DFT results

* Hg4ZnCdTe6 in No. 5: DFT-PBE (remark: doubtful) lattice constant b 4.865 Å
* SnGeSeTe in Pmn21, Bi substituting for Sn, under -3% of biaxial strain in the (010) plane (on the ordered crystal's own axes), 25% Bi: rev-vdW-DF2 (remark: doubtful) lattice constant b 11.90 Å
* TlI in Cmcm, Te substituting for I, 1 in 12: r2SCAN+rVV10 lattice constant b 12.89 Å
* silicon dioxide in No. 46, N dopant on an O site (site 3 of 3), 12.5% N doping: DFT-PBEsol (remark: doubtful) lattice constant b 8.574 Å
* CdMg2ZnTe4 in Cm, In substituting for Mg (site 2 of 2), 25% In: DFT-r2SCAN lattice constant b 4.536 Å, lattice constant c 8.018 Å, mean distance from the doped site to its 4 nearest neighbours 2.953 Å, change in volume per atom 2.409 %
* rammelsbergite (nickel diarsenide) in No. 58: DFT-r2SCAN lattice constant b 5.771 Å; vs expt.: a = 4.758, b = 5.795, c = 3.545 Å (powder, on the paper's own axes)
* TeSe5 in No. 1: DFT-PBE lattice constant b 6.804 Å, lattice constant c 6.817 Å
* Rh3Te2 in No. 63: DFT-PBEsol lattice constant b 12.36 Å, lattice constant c 7.713 Å; vs expt.: a = 3.697, b = 12.446, c = 7.694 Å (diffraction, on the paper's own axes)
* AuCu in Pmmn: DFT-PBEsol lattice constant b 3.566 Å, density 14.87 g/cm³, mean distance to the nearest neighbour 2.617 Å, shortest distance between two atoms 2.595 Å; vs expt.: AuCu (tetra-auricupride, P4/mmm): density = 15.03 g/cm³
* CdO in Cmc21, under +1% of biaxial strain in the (11-20) plane: DFT-PBEsol lattice constant b 6.364 Å, lattice constant c 5.742 Å
* Hf4CN3 in C2/m, Zr substituting for Hf (next to 1 C and 5 N), 25% Zr: DFT-r2SCAN lattice constant b 3.224 Å, lattice constant c 5.589 Å, mean distance from the doped site to its 6 nearest neighbours 2.309 Å
* RbTlBi2O4 in No. 5: DFT-PBE (remark: doubtful) lattice constant b 9.577 Å